Ba2ZnSeO6 (Fm-3m), +2.4% uniaxial strain along [001]; r²SCAN; atomic volume: 12.8 A^3/atom
NdAgIn3 (I4mm); r²SCAN (remark: doubtful: it includes the strain energy of another functional's geometry); formation energy per atom: -0.42 eV per atom
YLu2Sc3Pd6 (Immm), +1% uniaxial strain along [001], other dimensions held; GGA-PBEsol; density of states within about 0.4 eV of the Fermi energy: 0.664 states/eV per atom; elastic strain energy: 0.962 meV atom⁻¹; stress along the uniaxial loading direction (positive for tension): 1.621 GPa
Mg2Pt4B (Cmmm), -1% biaxial strain in the (001) plane; r²SCAN; density of states within about 0.2 eV of the Fermi energy: 0.282 states/eV per atom; elastic strain energy: 3.484 meV atom⁻¹; avg. in-plane stress (+ = tension): -3.841 GPa
TaNb2WSe8 (P-6m2); GFN1-xTB (tight binding); density of states within about 0.4 eV of the Fermi energy: 0.786 states/eV per atom
SrAlB2O6 (R-3), at 8 GPa; r²SCAN; density of states within about 0.2 eV of the Fermi energy: 0.766 states/eV per atom
Fe3Ge (Fm-3m), no spin; mBEEF; atomic volume: 10.7 A^3/atom; vs expt.: Fe3Ge (P63/mmc): volume 12.21 Å³/atom (diffraction)
3R-AgGaO2; GGA-PBEsol; bulk elastic modulus: 156 GPa; vs expt.: bulk modulus 169 GPa (3-layer polytype, powder, synchrotron XRD to 9.7 GPa)
GeSi5 (P-3m1); LDA; atomic volume: 19.9 A^3/atom
SrGa2 (P6/mmm), +3% uniaxial strain along [1-100]; PBEsol+D3(BJ); calculated band gap: 0.00 eV
Nb5CoRu5Pt (Imm2); r²SCAN+rVV10; atomic volume: 15.1 A^3/atom
Ge2SSe (Pmn21); HSE06@PBE; calculated Eg (direct): 1.599 eV; vs expt.: Ge2SSe (alloy, Pnma): smallest direct gap 1.38 eV (polarised absorption and photoreflectance)
InGaAl2N3P (Ima2); r²SCAN; energy per atom referenced to the Cm atomic arrangement: 13.17 meV atom⁻¹
Ag2HgGeSe2Te2 (P1); GGA-PBEsol; lattice constant a: 7.382 angstrom; lattice constant b: 7.434 angstrom; cell parameter along the c axis: 8.848 angstrom; ρ: 6.484 g/cm3; average nearest-neighbor distance: 2.545 angstrom
Ga2PAs (R-3m); GGA-PBEsol; Hill shear modulus: 46.08 GPa; VRH-averaged elastic modulus E: 113.6 GPa; elastic stiffness constant C11: 135.9 GPa; elastic stiffness constant C12: 40.62 GPa; elastic stiffness constant C13: 29.64 GPa
Tl2YBiS4 (P-1); GGA-PBEsol; atomic volume: 25.1 A^3/atom
FrCsMnF5 (Pmmm); r²SCAN+rVV10; atomic volume: 21.5 A^3/atom
C6H8Cl2N2Ni (P2/c); rVV10; atomic volume: 10.8 A^3/atom
GaB5P6 (P3m1), -1.5% biaxial strain in the (10-10) plane; GGA-PBEsol; density of states within about 0.4 eV of the Fermi energy: 0.097 states/eV per atom; elastic strain energy: 6.834 meV atom⁻¹; avg. in-plane stress (+ = tension): -5.919 GPa
SrRuFeO6 (P-31m); MACE-MPA-0 (machine-learned potential) (remark: not the ground state); Hill shear modulus: 20.90 GPa; VRH-averaged elastic modulus E: 55.52 GPa; maximum phonon frequency at Γ (simulation cell): 567.0 cm^-1; energy per atom referenced to the P312 atomic arrangement: 60.34 meV atom⁻¹; Poisson's ratio (Voigt–Reuss–Hill average): 0.328; longitudinal acoustic velocity (polycrystalline average): 4.270 km/s
Nb4GaC2P (P-6m2); optPBE-vdW; reflectance at 589 nm: 52.02 %; RI at 589 nm: 3.843; k (589 nm): 2.930; RI at 193 nm: 2.034; k (193 nm): 2.661
Sr2UZnO6 (Fm-3m); GGA-PBEsol; lowest optical phonon frequency at Γ (imaginary shown as negative): -177.2 cm^-1
Al4MnCu (P4/mmm); HSE; density of states within about 0.2 eV of the Fermi energy: 0.101 states/eV per atom
IrCuAl (Imma), on the lattice of CoCuAl; MS-PBEl; density of states within about 0.2 eV of the Fermi energy: 0.659 states/eV per atom